Compound & Symmetry & Case & experimental value & Theory & Remark & Result \\
\hline
rhombohedral Fe$_3$Co$_3$Ni(11-20) & R3m, no. 160 & 4.9 Å thin film & - & PBEsol & - & average DOS within approximately ±0.2 eV of the Fermi level 1.084 states/eV per atom; spin polarisation in the vicinity of the Fermi level -60.66 %; maximum local spin moment 2.925 μ_B \\
KGaSe2 & C2/c & (001) surface, 16.1 Å film & - & PBEsol & - & surface formation energy 0.35 J/m^2 \\
MgPd2As & Pnma & - & - & r²SCAN & - & a 6.660 Å; unit-cell parameter b 7.120 Å; unit-cell edge length c 5.616 Å; density ρ 7.784 g/cm^3; average nearest-neighbour interatomic distance 2.559 Å; min. internuclear distance 2.465 Å \\
Fr2HgF2Cl2 & I4/mmm & (100) surface, 9.9 Å film & - & HSE06 & - & calculated minimum direct band gap 4.262 eV \\
Ti6CuAl & P-6m2 & neutral Ti interstitial, 24-atom cell & - & PBEsol & - & average DOS within approximately ±0.4 eV of the Fermi level 1.174 states/eV per atom \\
Sr4AsPClBr & P2/m & - & - & RS-DDH & - & calculated E$_g$ 2.41 eV \\
tetragonal Zr$_5$RhZn$_4$ & P4/mmm, no. 123 & - & - & r²SCAN & - & a 3.333 Å; unit-cell edge length c 16.39 Å \\
tetragonal VPt$_4$(110) & I4/m, no. 87 & 13.0 Å thin film & - & WC & doubtful: it includes the strain energy of another functional's geometry & surface formation energy 2.67 J/m^2 \\
BiSbTe$_3$ & - & neutral Bi-on-Sb antisite defect (Bi$_\text{Sb}$) in a sheet, 20 atoms/cell & - & r²SCAN & - & ionization potential (IP) 5.39 eV \\
cubic Cs$_2$MnCl$_6$ & Fm-3m, no. 225 & - & - & r²SCAN & - & maximum local spin moment 3.010 μ_B \\
Mg6Bi2N & Fm-3m & - & - & LDA & doubtful & average DOS within approximately ±0.4 eV of the Fermi level 0.339 states/eV per atom \\
tetragonal ZnV$_2$O$_4$ & - & Bi-on-vanadium substitution (Bi$_\text{V}$), 1-in-8 replacement & - & LDA & doubtful: it includes the strain energy of another functional's geometry & substitution energy 4.91 eV \\
rhombohedral Co$_2$AgCu(11-20) & R3m, no. 160 & 5.2 Å thin film & - & PET-OMat-S (machine-learned potential) & - & surface formation energy 1.46 J/m^2 \\
orthorhombic Au$_5$Cu$_6$Zn(001) & Immm, no. 71 & 5.9 Å thin film & - & HSE06 & doubtful & average DOS within approximately ±0.2 eV of the Fermi level 0.308 states/eV per atom \\
trigonal AuSnAs(11-20) & P3m1, no. 156 & 5.9 Å thin film & - & PBEsol & - & surface formation energy 0.68 J/m^2 \\
rhombohedral NaF$_3$ & R-3m, no. 166 & Cl-on-F substitution (Cl$_\text{F}$) (4-fold site), 1-in-24 replacement & - & WC & - & calculated largest energy gap near the Fermi level 1.361 eV; calculated energy of the lowest unoccupied state relative to the highest occupied state 1.361 eV \\
orthorhombic PbSnS$_3$ & Pnma, no. 62 & - & a = 8.738, b = 3.792, c = 14.052 Å (diffraction, on the paper's own axes), density = 5.96 g/cm³ (orthorhombic) & PBEsol & - & a 8.639 Å; unit-cell parameter b 3.809 Å; unit-cell edge length c 13.98 Å; density ρ 6.094 g/cm^3; average nearest-neighbour interatomic distance 2.582 Å; min. internuclear distance 2.489 Å \\
tetragonal Y$_2$Sc$_4$Sn$_3$O$_2$(101) & I4/mmm, no. 139 & 12.8 Å thin film & - & r²SCAN+D3(BJ) & - & surface formation energy 1.40 J/m^2 \\
RhPt8Pd2 & C2/m & (001) surface, 17.8 Å film & - & HSE06 & - & calculated E$_g$ 0.00 eV \\
C40 CrSi2 & P6222 & Ta substituting for Cr, 1 in 9 & - & WC & doubtful & total spin moment m$_s$ of the cell 0.274 μ_B; maximum local spin moment 0.092 μ_B \\
tetragonal MgZr$_2$Rh(110) & P4mm, no. 99 & 4.6 Å thin film & - & PET-OMAD-S (machine-learned potential) & - & surface formation energy 1.38 J/m^2 \\
BaN6 & P21/m & As substituting for N (site 5 of 6), 1 in 48 & - & MACE-MPA-0 (machine-learned potential) & - & substitution energy 2.75 eV \\
orthorhombic Nb$_4$Cr$_4$CN$_3$ & Amm2, no. 38 & O-on-N substitution (O$_\text{N}$) (site 2 of 2), 1-in-6 replacement & - & HSE06 & - & average DOS within approximately ±0.4 eV of the Fermi level 0.261 states/eV per atom \\
orthorhombic MoPtPd(110) & Imm2, no. 44 & 11.2 Å thin film & - & HSE06 & - & calculated E$_g$ 0.00 eV \\